Al2SeS, point defect Cd(Al) (next to 1 Al and 3 S) in a sheet, dopant: Cd, 4.17%
functional: GGA-PBEsol
height between the outermost atoms: 4.860 Å
mean distance from the doped site to its 4 nearest neighbours: 2.567 Å
change in area per atom: 1.345 %

δ-gallium(II) selenide in P63mc, two-dimensional (2D) nanosheet, 4L
functional: PBE+D3(BJ)
calculated band gap: 1.13 eV
experiment: GaSe (P63mc): band gap = 3.5 eV (film, 1 layer, 77 K, scanning tunnelling spectroscopy)

ScAlN2 in C2/m, Ge substituting for Al (site 2 of 2), 1 in 6
functional: GGA-PBEsol
remark: doubtful: it includes the strain energy of another functional's geometry
substitution energy: 3.74 eV

Sc3In2AlN6 in C2/m, (100) surface, 14.3 Å film
functional: revPBE
ionization potential: 3.55 eV